{"compound": "ordered Ga₀.₂₅Al₀.₇₅N", "space_group": "P4̄2m", "system": "point defect Ga_Al (q = 0) (site 1 of 2), under -3% of biaxial strain in the (001) plane, 32-atom cell", "method": "PBE0@PBE", "calculated widest band gap in the vicinity of the Fermi level [eV]": 5.047, "calculated electronic gap between occupied and empty levels [eV]": 5.047, "experiment": "Ga0.25Al0.75N (alloy, wurtzite, P63mc): band gap = 5.25 eV (film, 300 K, deep-UV photoluminescence)"}
{"compound": "TaW2Ru9", "space_group": "P-3m1", "method": "PBEsol", "theoretical density [g/cm^3]": 14.37, "average nearest-neighbour interatomic distance [angstrom]": 2.689, "unit-cell edge length a [angstrom]": 5.416, "unit cell dimension c [angstrom]": 6.635, "average distance between W and its 12 nearest neighbours [angstrom]": 2.701}